Calculated properties

| Formula | Symmetry | measured | Functional | Result |
|---|---|---|---|---|
| HgAlS2 | C2 | - | r²SCAN+rVV10 | enthalpy of formation -0.82 eV atom⁻¹ |
| TaCaO₂N | No. 36 | - | DD-r²SCANH with spin-orbit coupling | minimum direct energy gap less the fundamental gap with the dielectric-dependent hybrid DD-r²SCANH 0.35 eV |
| RhLi₂Si | No. 216 | - | r²SCAN, from the optical spectrum | Drude plasma frequency 7.23 eV |
| Ni₂CaAs₂ | No. 139 | plasma energy = 4.34 eV (single crystal, in the basal plane, 300 K, ab-plane reflectance) | r2SCAN meta-GGA | Drude plasma frequency calculated with r2SCAN 4.85 eV; r2SCAN square-wire resistivity ρ (w = 8 nm, T = 300 K) 25.7 μΩ·cm; ρph(77 K) from Ziman's formula with r2SCAN 5.01 μΩ·cm; temperature coefficient of the phonon-limited resistivity at room temperature in r2SCAN 0.35 % per K; Drude momentum relaxation time at room temperature calculated with r²SCAN 8.2 fs; ρ_max/ρ_min over crystal directions in r2SCAN 1.91 |
| K₂SiTe₃ | No. 36 | - | r²SCAN+rVV10 | magnetic moment 0.00 Bohr magnetons per atom |
| TlPb2Ta3O10 | P4/mmm | - | HSE06 hybrid DFT | magnetic moment 0.00 Bohr magnetons per atom |
| Hf₃Se₂Br₆ | No. 10 | - | rev-vdW-DF2 | density 6.46 g/cm³; signed distance to the hull of all other phases (positive above) 101 meV/atom; Fermi-level density of states 0.34 per eV per atom |
| ZnPd₂Sr₂ | No. 71 | - | r2SCAN meta-GGA | enthalpy of formation -0.61 eV atom⁻¹ |
| NaLiBa2Bi2 | P-6m2 | - | r²SCAN+rVV10 | magnetic moment 0.00 Bohr magnetons per atom |
| Mg₅Na₄Se₅Cl₄ | No. 31 | - | HSE06 hybrid DFT | theoretical direct band gap 3.31 eV |
| Pt₃Zn₂O₈ | No. 166 | - | r2SCAN meta-GGA | magnetic moment 0.00 Bohr magnetons per atom |
| layered perovskite MgK₂F₄ | - | - | r2SCAN meta-GGA | theoretical direct band gap 7.66 eV |